Computed values

* (010) ordered Sb2S1.5Te1.5 surface (Cm, No. 8), film 8.2 angstroms in thickness: HSE06 calculated smallest direct gap 1.567 eV
* Sr2H3I (P-3m1), (11-20) surface, 8.5 Å film: r2SCAN calculated smallest direct gap 3.070 eV
* ordered Cd0.2Hg0.2Zn0.6S (R3m, No. 160): PBE calculated smallest direct gap 0.763 eV
* 4H-ZnS (P63mc): PBEsol+D3 calculated smallest direct gap 1.909 eV [expt.: band gap = 3.85 eV (4H)]
* Ba2YNbO6 (BYNO) (Fm-3m, No. 225), (110)-oriented surface, film 12.0 angstroms in thickness: PBEsol calculated smallest direct gap 2.555 eV [expt.: bulk Ba2YNbO6 (Fm-3m): band gap = 3.8 eV (powder, diffuse reflectance)]
* SnS2 (tin disulfide) (I-42d, No. 122), (110)-oriented surface, film 13.0 angstroms in thickness: HSE06@PBE calculated smallest direct gap 2.514 eV [expt.: bulk SnS2 (CdI2 type (C6), P-3m1): smallest direct gap = 2.88 eV (direct transition, optical absorption)]
* low cristobalite (silica): LDA calculated smallest direct gap 5.311 eV [expt.: SiO2 (P42/mnm): optical gap = 8.75 eV (single crystal, 290 K, optical absorption threshold)]
* 4H-SiC (P63mc): PBE calculated smallest direct gap 3.345 eV [expt.: SiC (cubic, F-43m): smallest direct gap = 6.0 eV (300 K)]
* (11-20) SrBaNF surface (R3m, No. 160), film 7.7 angstroms in thickness: HSE06@PBE calculated smallest direct gap 1.536 eV
* (010) ordered Sn0.5Si0.5O2 surface (Cmmm, No. 65), film 6.5 angstroms in thickness: HSE06@PBE calculated smallest direct gap 3.217 eV
* chalcopyrite MgSiN2 (I-42d), (110) surface, 9.8 Å film: HSE06@PBE calculated smallest direct gap 4.047 eV [expt.: MgSiN2 (Pna21): smallest direct gap = 6.35 eV (film, optical transmittance)]
* (010) ordered Sn0.4Ge0.6Se0.4Te0.6 surface (Cm, No. 8), film 8.3 angstroms in thickness: HSE06 calculated smallest direct gap 1.054 eV